DFT results

- intermetallic Mg₂ZrAu₂Ga₂ [#166]: GGA-PBEsol volume per atom 18.4 Å^3/atom
- Zr3GeO8 [I-42m], +1.6% uniaxial strain along [001]: HSE06 volume per atom 11.0 Å^3/atom [lab value: unstrained Zr3GeO8 (I-42m): volume 10.91 Å³/atom (diffraction)]
- PbHg₄S₃Se₂ [#107]: GGA-PBEsol volume per atom 22.6 Å^3/atom
- intermetallic YCu₂Sn₂ [#129], (001) in-plane biaxial strain of -2%: HSE06 volume per atom 20.2 Å^3/atom
- intermetallic Zr₂IrAu [#26]: GGA-PBEsol volume per atom 18.9 Å^3/atom
- C₇H₇ClO₄ [#2], at 2 GPa: PET-MAD-S 1.6+D3(BJ) (machine-learned potential) volume per atom 8.9 Å^3/atom [lab value: C7H7ClO4 (P-1) at ambient pressure: volume 10.36 Å³/atom (120 K, diffraction)]
- intermetallic AgNi₈In₃ [#160], at 10 GPa: PET-OMAD-S (machine-learned potential) volume per atom 12.4 Å^3/atom
- intermetallic Nb₂Ru₅ [#166]: r²SCAN volume per atom 14.8 Å^3/atom
- NaLi2InF6 [R3]: r²SCAN volume per atom 11.4 Å^3/atom
- Fe2Ni7 [P-62m], -1.2% biaxial strain in the (10-10) plane: r²SCAN volume per atom 10.7 Å^3/atom
- PdS₆Br₂ [#2], under uniaxial strain of +1% in the [001] direction: r²SCAN+rVV10 volume per atom 23.6 Å^3/atom
- Be2Hf [P6/mmm], +0.75% uniaxial strain along [11-20]: PET-MAD-S 1.6 (machine-learned potential) volume per atom 13.2 Å^3/atom
- Ta [Im-3m]: HSE06 volume per atom 18.1 Å^3/atom [lab value: volume 18.01 Å³/atom (diffraction)]
- Ti3Ni4 [I4/mmm]: HSE12s volume per atom 12.8 Å^3/atom [lab value: Ti3Ni4 (R-3): volume 13.03 Å³/atom (293 K, diffraction)]
- intermetallic AuZn₂Ag [#123]: r²SCAN volume per atom 15.7 Å^3/atom [lab value: AuZn2Ag (Fm-3m): volume 15.60 Å³/atom (diffraction)]
- O1-NiO2 [P-3m1], started as P-3m1: LDA volume per atom 9.2 Å^3/atom
- sodium cadmium arsenide (Na₄CdAs₂) [#166], (0001) in-plane biaxial strain of +1.2%: r²SCAN volume per atom 28.8 Å^3/atom
- ordered Cd₀.₇₅Zn₀.₂₅S [#166], at 8 GPa: GGA-PBEsol volume per atom 17.4 Å^3/atom
- Ga₂AlN₂P [#156], at 20 GPa: PET-OMat-S (machine-learned potential) volume per atom 12.4 Å^3/atom
- C20H14N2 [P-1], at 3 GPa: r²SCAN+D3(BJ) volume per atom 7.8 Å^3/atom [lab value: C20H14N2 (P-1) at ambient pressure: volume 9.28 Å³/atom (296 K, diffraction)]
- intermetallic CdTiGa₂ [#123]: TM volume per atom 16.4 Å^3/atom
- PbGeSi [#164], (0001) in-plane biaxial strain of +1.2%: HSE06 volume per atom 27.2 Å^3/atom
- Ag₄TeSeS₆ [#1]: PET-OMat-S (machine-learned potential) volume per atom 24.1 Å^3/atom
- BaAgPO₄ [#112]: GGA-PBEsol volume per atom 19.2 Å^3/atom